Within HSE06, trigonal CsHgScCl₆ (P312) is found to have a calculated smallest direct gap of 3.991 eV, a shear modulus (Hill average) of 4.34 GPa, a Young's modulus (Hill average) of 11.86 GPa, an elastic constant C11 of 27.88 GPa, an elastic constant C12 of 17.42 GPa and an elastic constant C13 of 10.07 GPa.
cubic CaZn (Pm3̄m) was studied in r2SCAN, where its elastic constant C44 equals 33.21 GPa, its Poisson's ratio (Hill average) equals 0.225, its longitudinal speed of sound in a polycrystal equals 4.431 km/s, its transverse speed of sound in a polycrystal equals 2.641 km/s and its elastic Debye temperature equals 299.9 K.
Within vdW-DF-C09, orthorhombic Ti₅In (Cmmm) is found to have a calculated band gap of 0.00 eV.
orthorhombic VTe (Cmcm) was studied in PET-OMat-S (machine-learned potential) (remark: doubtful: it relaxed to a cell whose proportions differ from the given one's by over 8%), where its volume equals 22.0 Å³ per atom. Experiment gives VTe (P63/mmc) a volume of 20.61 Å³/atom (diffraction).
trigonal WZrS₂Se₂ (P3m1) was studied in LAK, where its density of states within about 0.2 eV of the Fermi level equals 0.290 states/eV per atom.
tetragonal Ti₃Mo₅ (P4/mmm) (under biaxial strain of -1.2% in the (110) plane) was studied in r²SCAN+SOC, where its volume equals 15.5 Å³ per atom.
monoclinic Cd₃SnSSe₃ (Cm) was studied in TM, where its density of states within about 0.2 eV of the Fermi level equals 0.083 states/eV per atom.
tetragonal NiRu₆Al (P4/mmm) (keeping the NiCu₆Al lattice) was studied in WC, where its density of states within about 0.2 eV of the Fermi level equals 1.095 states/eV per atom.
Within r2SCAN, rhombohedral Ti₃Mo₂C₂N₃ (R3m) is found to have a volume of 10.0 Å³ per atom.
Within PBEsol, tetragonal SrIr₂SiGe (I4mm) is found to have an elastic constant C33 of 147.5 GPa, an elastic constant C44 of 82.04 GPa, a Poisson's ratio (Hill average) of 0.213, a longitudinal speed of sound in a polycrystal of 4.659 km/s, a transverse speed of sound in a polycrystal of 2.813 km/s and an elastic Debye temperature of 353.4 K.
Within RS-DDH, trigonal Li₂ZrBr₆ (P3̄1m) is found to have a calculated smallest direct gap of 4.615 eV.
Within PBEsol, hexagonal TiIrGe (P6̄2m) is found to have a formation energy of -0.74 eV per atom.
Within MS2, tetragonal HfSnO₄ (P4̄m2) (pressure: 6 GPa) is found to have a volume of 10.9 Å³ per atom.
Within SCAN, MgNi2Al (P63/mmc) is found to have a density of states within about 0.2 eV of the Fermi level of 0.534 states/eV per atom and an energy relative to the P4/mmm structure of 129.9 meV/atom.
chalcopyrite MgSiAs₂ (under +2.25% shear between [100] and [001]) was studied in QSGW, where its calculated band gap equals 1.95 eV. As measured, unstrained MgSiAs2 (I-42d) has a band gap of 1.83 eV.
SrMgPd2Cd (I-4m2) was studied in r2SCAN, where its density of states within about 0.2 eV of the Fermi level equals 0.362 states/eV per atom.